First-principles data

monoclinic Li2O3Pb in C2/c, no. 15 by DFT-r2SCAN -> ΔE_f -1.58 eV atom⁻¹
CaGeTe2 in P4/mmm by r²SCAN+rVV10 -> V/N 29.4 Å³/atom
Ca3AsP2 in P-62m, (10-11) surface by DFT-r2SCAN -> specific surface energy 0.87 J m⁻²
monoclinic Mo2Ni3O11Te in C2/m, no. 12 by r²SCAN+U -> largest atomic magnetic moment 1.70 μB, net magnetization 0.00 T, energy of the lowest non-ferromagnetic order relative to the ferromagnetic state -2 meV per magnetic atom
ZrNb7 in R-3m, (11-23) surface by DFT-r2SCAN -> work function 3.91 eV
cubic Gd2O3 by DFT-r2SCAN -> K_0 142 GPa [expt.: bulk modulus 188 GPa (cubic C-type, pressure derivative fixed at 4)]
orthorhombic SeSi in Cmc21, no. 36 by r²SCAN+rVV10 -> net spin moment 0.00 μ_B/atom
monoclinic Cd2Ga2Se5 in P21, no. 4 by r²SCAN+rVV10 -> K_0 40 GPa
LuSc3Mn4Si4 in Pm by DFT-r2SCAN -> net spin moment 0.00 μ_B/atom
monoclinic Na3O4Pt in P2/c, no. 13 by DFT-r2SCAN -> V/N 11.6 Å³/atom
(10-14)-oriented rhombohedral S2ScY surface in R-3m, no. 166 by DFT-r2SCAN -> specific surface energy 0.62 J m⁻²
Cs3Fe2F9 in P63/mmc by r²SCAN+U -> K_0 25 GPa
pyrochlore Lu2V2O7 in Fd-3m, transition: Curie by HSE06 fit to orders, Monte Carlo -> Curie temperature T_C from exchange parameters fitted to HSE06 energies of magnetic configurations 36 K [expt.: Curie temperature 72.5 K (pyrochlore)]
monoclinic CoO6RuSr2 in C2/m, no. 12 by r²SCAN+U -> net spin moment 0.00 μ_B/atom
cubic Hf3N4W in Pm-3m, no. 221, spin polarisation off by DFT-r2SCAN -> ΔE_f -1.36 eV atom⁻¹
monoclinic BaS4Sn3 in P21/m, no. 11 by DFT-HSE06 -> calculated direct gap E_g^dir 1.52 eV
orthorhombic Mn2Pd5Zn in Pbam, no. 55 by DFT-r2SCAN -> D_calc 10.05 g/cm3, energy relative to competing phases -10 meV atom⁻¹, cohesive energy E_c 4.06 eV atom⁻¹, electronic density of states at the Fermi level N(E_F) 0.24 per eV per atom
Bi-V by DFT-r2SCAN -> K_0 57 GPa [expt.: Bi (R-3m): bulk modulus 31.3 GPa (293 K)]
triclinic O13Pb4Sb2Ti2 in P1, no. 1 by r²SCAN+rVV10 -> calculated band gap E_g 1.75 eV
tetragonal ordered MgSe0.5S0.5 in P-4m2, no. 115 by r²SCAN's harmonic phonons -> fixed-lattice zero-point renormalisation (ZPR) of the bandgap using r2SCAN phonons -210 meV, ΔE_g(300 K) at fixed lattice parameters with r2SCAN phonons -389 meV
tetragonal Co4Nb4Si7 in I4/mmm, no. 139 by DFT-r2SCAN -> D_calc 6.92 g/cm3, energy relative to competing phases -38 meV atom⁻¹, cohesive energy E_c 5.79 eV atom⁻¹, electronic density of states at the Fermi level N(E_F) 0.50 per eV per atom
tetragonal BeH5Na3 in I4/mcm, no. 140 by r²SCAN+rVV10 -> K_0 29 GPa
orthorhombic Al3IrSc4 in Pmmm, no. 47 by DFT-r2SCAN -> V/N 18.4 Å³/atom
hexagonal GaSnSr in P63/mmc, no. 194 by DFT-r2SCAN -> ΔE_f -0.64 eV atom⁻¹
orthorhombic CFNSSn in Pnma, no. 62 by r²SCAN+rVV10 -> shear modulus G 8 GPa, Young's modulus 22 GPa
(102)-oriented tetragonal GeIn2N4Zn surface in I-42m, no. 121 by DFT-r2SCAN -> specific surface energy 1.67 J m⁻²
(01-15)-oriented rhombohedral BiInO2 surface in R-3m, no. 166 by r²SCAN+rVV10 -> work function 3.86 eV
monoclinic Al7Co2Fe2 in C2/m, no. 12 by DFT-r2SCAN -> V/N 13.2 Å³/atom
Ca2FeH6 in Fm-3m by DFT-r2SCAN -> D_calc 2.77 g/cm3, energy relative to competing phases -157 meV atom⁻¹, cohesive energy E_c 3.14 eV atom⁻¹
La2MgTiO6 in P21/c by DFT-r2SCAN -> V/N 12.2 Å³/atom [expt.: volume 12.10 Å³/atom (diffraction)]
cubic perovskite Cl3RbSr by r²SCAN+rVV10 -> ΔE_f -2.60 eV atom⁻¹
orthorhombic AgAlSeTe in I212121, no. 24 by DFT-HSE06 -> calculated band gap E_g 2.05 eV